DFT results

TaZn7 [Fm-3m] was studied in PET-OMat-S (machine-learned potential), where its longitudinal wave speed c_L in a polycrystal equals 3.958 km/s, its shear sound speed (polycrystalline) equals 1.949 km/s and its θ_D from elastic constants equals 261.6 K.

Within DFT-HSE06, Ruddlesden-Popper Ba2ZrO4 [I4/mmm] (at 9 GPa) is found to have a calculated band gap of 4.63 eV.

Within DFT-PBEsol, BeZn2O3 [Imm2] is found to have a cell volume per atom of 9.9 Å³/atom.

HfRh2Pt [P4/mmm] was studied in DFT-PBEsol, where its mean density of states in a window of roughly ±0.2 eV centred on E_F equals 0.629 states/eV per atom, its average Fermi velocity equals 4.846 10⁵ m/s, its Voigt–Reuss–Hill shear modulus equals 141.1 GPa, its polycrystalline Young's modulus (Hill) equals 357.1 GPa, its c11 equals 397.4 GPa and its c12 equals 179.3 GPa.

CsSbCl6 [R-3] (under biaxial strain of -2.4% in the (0001) plane) was studied in PET-OMat-S (machine-learned potential), where its cell volume per atom equals 33.4 Å³/atom.

LaAuPdIn [R3m] was studied in DFT-r2SCAN, where its basal-plane ρ_e-ph at 300 K equals 27.09 μΩ·cm, its c-axis electron-phonon resistivity at 300 K equals 78.86 μΩ·cm, its λ equals 0.848 and its electronic MFP λ_e (T = 300 K) equals 4.413 nm.

CaCu2GaAl [I-4m2] was studied in PBEsol+D3(BJ), where its mean density of states in a window of roughly ±0.2 eV centred on E_F equals 0.459 states/eV per atom.

Within DFT-HSE06, chalcopyrite MgGeAs2 (under 4.5 GPa pressure) (remark: without LO-TO splitting) is found to have a highest-frequency Γ mode without LO–TO splitting of 323 cm⁻¹.

Within DFT-HSE06, VNi [P21/m] (+0.8% [010] uniaxial strain) (remark: without LO-TO splitting) is found to have a highest-frequency Γ mode without LO–TO splitting of 302 cm⁻¹.

Mg3CdS4 [P-43m] (-0.75% [001] uniaxial strain) was studied in DFT-r2SCAN (remark: without LO-TO splitting), where its highest-frequency Γ mode without LO–TO splitting equals 344 cm⁻¹.

Within TASK, Li2SrSiS4 [I-42m] is found to have a reciprocal of the direction-averaged inverse hole effective mass of 0.838 mₑ.

Cd2Hg2ZnTe5 [Cm] was studied in Stillinger-Weber (force field), where its cell volume per atom equals 32.7 Å³/atom.

MgTi5Al2 [Cmmm] was studied in MACE-MPA-0 (machine-learned potential), where its Voigt–Reuss–Hill shear modulus equals 43.85 GPa, its polycrystalline Young's modulus (Hill) equals 115.2 GPa, its highest zone-center phonon frequency of the computed cell equals 281.6 cm⁻¹, its enthalpy of mixing ΔH_mix from the I4/mmm end members Ti3Al and Mg3Al equals 38.08 meV atom⁻¹, its isotropic Poisson ratio (VRH) equals 0.313 and its longitudinal wave speed c_L in a polycrystal equals 6.478 km/s.

Within DFT-PBEsol, Na2H2ClF3 [Pm] (+4.5% (001) biaxial strain, out-of-plane dimension fixed) is found to have a minimum optical phonon frequency ω_min at the Γ point (imaginary modes negative) of 59.74 cm⁻¹.

Within rVV10, MgV2F6 [C2/m] (remark: not the ground state) is found to have a formation energy from the elements of -2.86 eV/atom.

Ba4Mg2AgAuSn4 [Imm2] was studied in DFT-r2SCAN, where its minimum optical phonon frequency ω_min at the Γ point (imaginary modes negative) equals 42.90 cm⁻¹.

Within DD-RSH-CAM, Mg2BeHgTe4 [P-42m] is found to have a calculated band gap of 2.04 eV.

Within RS-DDH, MgZn5Se6 [Pmm2] is found to have a calculated band gap of 2.68 eV.

Sr2MgSb2 [Cmc21] was studied in PET-MAD-S 1.6 (machine-learned potential), where its formation energy from the elements equals -1.14 eV/atom.

Within r²SCAN+SOC, TaRh3Zn2 [P4/mmm] is found to have a cell volume per atom of 14.3 Å³/atom.

Within DFT-HSE06, SnPb2S2I2 [C2/m] is found to have a calculated band gap of 1.48 eV.

NaGaO2 [I-42d] was studied in DFT-HSE06, where its cell volume per atom equals 13.1 Å³/atom. Experiment gives NaGaO2 (Pna21) a volume of 13.12 Å³/atom (diffraction).

Within MACE-MPA-0 (machine-learned potential), SrInSnH [P3m1] is found to have a minimum optical phonon frequency ω_min at the Γ point (imaginary modes negative) of 88.06 cm⁻¹.

B12SiC [R3m] was studied in DFT-PBEsol, where its mean density of states in a window of roughly ±0.4 eV centred on E_F equals 0.207 states/eV per atom and its highest zone-center phonon frequency of the computed cell equals 1078 cm⁻¹.

Within DFT-r2SCAN, Cu2HgPbS4 [I-42m] (in the unit cell of Cu2HgGeS4) (remark: without LO-TO splitting) is found to have a highest-frequency Γ mode without LO–TO splitting of 351 cm⁻¹.

TaMoRu2Au2 [Amm2] was studied in DFT-r2SCAN, where its cell volume per atom equals 16.0 Å³/atom.

Within OFR2, orthorhombic PtSi [Pnma] is found to have a mean density of states in a window of roughly ±0.2 eV centred on E_F of 0.227 states/eV per atom.

Ca2Au2PSb [P3m1] was studied in SevenNet-l3i5 (machine-learned potential), where its c44 equals 16.85 GPa, its isotropic Poisson ratio (VRH) equals 0.355, its longitudinal wave speed c_L in a polycrystal equals 3.191 km/s, its shear sound speed (polycrystalline) equals 1.515 km/s and its θ_D from elastic constants equals 176.6 K.

Within HSE12, InB3As2Sb2 [C2] is found to have an effective mass of electrons of 0.23 mₑ.

CoPdNi4 [P3m1] was studied in DFT-HSE06, where its net spin moment equals 0.99 μ_B/atom.

Within DFT-HSE06, Cs2CaCd2Se4 [C2/m] (under biaxial strain of -1% in the (010) plane) is found to have a calculated band gap of 2.47 eV.

Within rev-vdW-DF2, CsRbAu2Te2Se4 [C2] (+1% [100] uniaxial strain) is found to have a calculated lowest direct band-gap energy E_dir of 1.192 eV.